Simulation summary

Q: What does r2SCAN+U give for rhombohedral MoWCr₂Ba₄O₁₂ (R3̄m)?
A: The max. atomic-sphere spin moment ms is 2.34 μB.

Q: What does r²SCAN give for Ti2Ta2Co (I4/mmm)?
A: The max. atomic-sphere spin moment ms is 1.35 μB.

Task: estimate the r²SCAN result for orthorhombic Fe₆HfGe₆ (Immm).
Answer: max. atomic-sphere spin moment ms 2.51 μB and energy change from the most favourable altermagnetic order to the most favourable competing order -163 meV per magnetic atom
As measured, Fe6HfGe6 (P6/mmm) has an ordered moment of 1.9 μB (for Fe, at a low temperature, by neutron diffraction, on a powder).

Q: What does r²SCAN give for tetragonal Ir₄MnSc₃ (P4/mmm)?
A: The max. atomic-sphere spin moment ms is 3.98 μB.

Task: estimate the r2SCAN+U result for monoclinic MoCrCa₂O₆ (P2₁/c).
Answer: max. atomic-sphere spin moment ms 2.37 μB and energy change from the most favourable altermagnetic order to the most favourable competing order -4.3 meV per magnetic atom

Q: What does r²SCAN give for cubic InMn₃C (Pm3̄m)?
A: The max. atomic-sphere spin moment ms is 3.19 μB.

Task: estimate the r2SCAN+rVV10 result for CrTaS4 (P2/m).
Answer: max. atomic-sphere spin moment ms 2.63 μB

Q: What does r2SCAN+U+rVV10 give for monoclinic Mn₄SiO₇TeBr₂ (P2₁/m)?
A: The max. atomic-sphere spin moment ms is 4.24 μB and the energy change from the most favourable altermagnetic order to the most favourable competing order is -2.3 meV per magnetic atom.

Task: estimate the r²SCAN result for orthorhombic Ni₅V₃Ti₄ (Amm2).
Answer: max. atomic-sphere spin moment ms 0.89 μB

Q: What does r2SCAN+U give for Li2MnCl5 (Cm)?
A: The max. atomic-sphere spin moment ms is 3.74 μB.

Task: estimate the r2SCAN+U+rVV10 result for trigonal NiMgCs₂Cl₆ (P3̄m1).
Answer: max. atomic-sphere spin moment ms 1.67 μB

Q: What does r²SCAN give for tetragonal VSrHO₂ (P4/mmm)?
A: The max. atomic-sphere spin moment ms is 1.26 μB.
Experimentally, it has an ordered moment of 1.56 μB (for V).

Task: estimate the r2SCAN+U result for LiAcNpO5 (C2/c).
Answer: max. atomic-sphere spin moment ms 1.01 μB, average spin splitting within 1 eV below the valence band maximum 0.026 eV, mean spin splitting ⟨ΔEs⟩ of the empty bands (lowest 1 eV) 0.015 eV and energy change from the most favourable altermagnetic order to the most favourable competing order -0.1 meV per magnetic atom

Q: What does r2SCAN+U+rVV10 give for trigonal VTiI₆ (P3̄1m)?
A: The max. atomic-sphere spin moment ms is 2.51 μB.

Task: estimate the r²SCAN result for orthorhombic Pd₂Fe₂La₃Ge₄ (Immm).
Answer: max. atomic-sphere spin moment ms 2.81 μB

Q: What does r2SCAN+U give for monoclinic FeLiSiO₄ (Pc)?
A: The max. atomic-sphere spin moment ms is 3.82 μB and the energy change from the most favourable altermagnetic order to the most favourable competing order is -5.8 meV per magnetic atom.